orthorhombic MgSiN2 (space group Pna21), (100) surface, 13.2 Å film
functional: PBE0@PBE
computed direct gap Eg,dir: 4.395 eV
experimental value: MgSiN2 (Pna21): smallest direct gap = 6.35 eV (film, optical transmittance)

monoclinic SnGe4Se2Te3(010) slab (space group Cm, #8), 6.2 Å thick layer
functional: HSE06@PBE
remark: doubtful
computed direct gap Eg,dir: 0.883 eV